First-principles data

Compound	Space group	Case	Functional	Remark	V/N [Å³ per atom]	experiment
Al3As3In3P2Sb	Pmm2	-	OFR2	-	25.3	-
Ca3BeGe6	Pm	-	GGA-PBEsol	-	22.1	-
AlNiTi6	Pm-3	-1% biaxial strain in the (001) plane	r²SCAN	-	15.5	-
AuInSb	I4mm	-	MACE-MPA-0 (machine-learned potential)	-	24.1	-
CoMnNi4	Pmmm	-	r²SCAN	doubtful	11.1	-
Ag5Cu	Cmmm	-	EAM (force field)	-	16.4	-
wurtzite-stannite Cu2GeHgS4	Pmn21	at 12 GPa	GGA-PBEsol	-	17.4	Cu2GeHgS4 (I-42m) at ambient pressure: volume = 19.84 Å³/atom (diffraction)
MgS2V	C2/m	-	DFT-LDA	-	15.8	-
AuGaS2	I-42d	-	r²SCAN	doubtful: two programs disagree under PBEsol	21.1	-
BeHg2ZnTe4	R3m	-	HSE	-	30.4	-
Co3CuInSn	P3m1	-	N12	-	13.3	-
Hf2NSc	P63/mmc	+1.5% biaxial strain in the (10-10) plane	PET-MAD-S 1.6 (machine-learned potential)	-	18.2	-
P2Pd2Y	P4/nmm	-	PET-OMat-S (machine-learned potential)	-	17.2	-
AlAs3Ga2	Cmc21	-	MACE-MPA-0+D3(BJ) (machine-learned potential)	-	22.9	-
palladium diselenide	P21/c	-	optB88-vdW	-	22.4	PdSe2 (Pbca): volume = 21.20 Å³/atom (diffraction)
AgMnS4Ti	Imma	-1.5% biaxial strain in the (001) plane	r²SCAN	-	19.4	-
NiAs-type niobium monosulfide	-	-	r2SCAN+SOC	-	15.6	volume = 15.42 Å³/atom (diffraction)
AgF6Na2Tl	R3	-	HSE	-	15.5	-
CCuNO	Cmcm	at 8 GPa	SevenNet-l3i5+D3(BJ) (machine-learned potential)	-	10.7	-
Cd2SnPbP3Sb	P1	-	MACE-MPA-0 (machine-learned potential)	-	29.3	-
CoNi2	Cmcm	-	EAM (force field)	-	11.0	-
C6H22Br4N2Sn	P-1	at 4 GPa	rVV10	-	9.6	-
Be2Cd6Se5Te3	P3m1	-	r²SCAN	-	28.2	-
AuGe3Sr	I4mm	-	PET-OMAD-S (machine-learned potential)	-	21.2	-